Calculated properties

Crystal; Theory; V/N [Å^3/atom]; lab value
α-Sb2Te3; r2SCAN+rVV10; 33; volume = 31.97 Å³/atom (302 K, diffraction)